DFT results

Formula  Symmetry  Case  Theory  Remark  Result  measured
Ba3O2Se  #139  -  vdW-DF-cx  -  formation energy from the elements -2.44 eV atom⁻¹  -
W3MoS2Se6  -  2D slab, -1.5% biaxial strain in its plane  HSE06@PBE  -  computed lowest direct bandgap 2.076 eV  -
AgBaTeF  #129  -  PBE0  -  computed lowest direct bandgap 3.223 eV  -
Al2AsP  #156  -  SevenNet-0 (machine-learned potential)  -  lowest optical phonon frequency at Γ (imaginary shown as negative) 100.0 cm-1  -
In4S3Te3  C2/m  -2% biaxial strain in the (100) plane  DFT (LDA)  -  DOS within ~0.2 eV of EF 0.155 states/eV per atom  -
Cr2CdS4 thiospinel  -  +0.5% biaxial strain in the (001) plane  DFT (r2SCAN)  -  average volume per atom 19.5 Å^3/atom  unstrained Cr2CdS4 (Fd-3m): volume 19.05 Å³/atom (diffraction)
LuLaO3  #156  -  revPBE  doubtful  me* 1.29 m0  -
TaSbO5  #6  -3% biaxial strain in the (001) plane  HSE06@PBE  -  computed lowest direct bandgap 4.448 eV  -